Calculated properties

Compound; Space group; Method; Remark; Calculated band gap [eV]; observed
Ca₂PbO₄; Pbam; DFT-HSE06; -; 2.87; optical gap = 2.94 eV (from a Tauc plot, at an unstated temperature, by diffuse reflectance, on a powder)
Li₂FeGaO₄; P2/m; DFT-HSE06; -; 3.08; -
Li2Cd2O3; R-3m; DFT-HSE06; -; 2.46; -
AgCrHfS4; Imma; DFT-HSE06; -; 1.63; -
scheelite-type NaDyW₂O₈; I4̄; DD-r2SCANH; 4f levels left out; 6.59; -
Zn₂FeGaTi₂(PO₄)₆; R3; r2SCAN+U; -; 2.93; -
Ag₂CdSiSeS₃; Cm; evGW0; -; 2.18; -
BiTiNbO₆; Pna2₁; DFT-HSE06; -; 3.74; -